KFeB4O6F3 (P21/c): calculated and measured properties

Volume
- calculated, r²SCAN+U: 10.23 Å³/atom
- experiment: 10.12 Å³/atom (298 K, diffraction)